First-principles data

compound	space group	case	theory	remark	result	measured
B$_{2}$Se$_{2}$ClF	Amm2	-	HSE06+D3	-	highest zone-centre vibration of the computed cell 1342 cm⁻¹; energy of mixing from BSeF and BSeCl in the Amm2 structure -4.353 meV/atom	-
AlB2-type ScB$_{2}$	-	+1.5% uniaxial strain parallel to [0001]	SevenNet-0 (machine-learned potential)	without LO-TO splitting	top optical phonon 590 cm⁻¹	-
Pb$_{4}$SnSe$_{3}$Te$_{2}$	R3m	-	TPSS	-	calculated smallest direct gap 0.402 eV	-
Li$_{9}$NS$_{3}$	Pm-3m	-	TASK	-	calculated smallest direct gap 3.707 eV	-
FeRuIr$_{6}$	Cmmm	-	MACE-MPA-0 (machine-learned potential)	not the ground state	energy of formation -0.03 eV per atom	-
Pd$_{9}$Mg$_{2}$Cd	P-3m1	-	MS-B86bl	-	energy of formation -0.39 eV per atom	-
LiNb$_{3}$O$_{8}$	Cm	at 4 GPa	PET-OMAD-S (machine-learned potential)	-	volume 12.8 Å³ per atom	LiNb3O8 (P21/c) at ambient pressure: volume 11.40 Å³/atom (diffraction)
La$_{2}$FeZnO$_{6}$	R-3	-	DFT-LDA	doubtful: it includes the strain energy of another functional's geometry	energy of formation -2.81 eV per atom	-
PdPtSb2	P-3m1	-	GGA-PBEsol	-	volume 20.4 Å³ per atom	-
CaMgZn$_{2}$Al	I-4m2	under biaxial strain of -1.5% in the (001) plane	HSE	without LO-TO splitting	top optical phonon 270 cm⁻¹	-
TaZnAl	P4/nmm	-	r²SCAN+SOC	-	volume 16.4 Å³ per atom	-
In$_{2}$AsP	P4/mmm	-	r²SCAN-L	-	density of states within about 0.4 eV of the Fermi level 0.517 states/eV per atom; energy of mixing from InP and InAs in the Fm-3m structure 12.93 meV/atom	-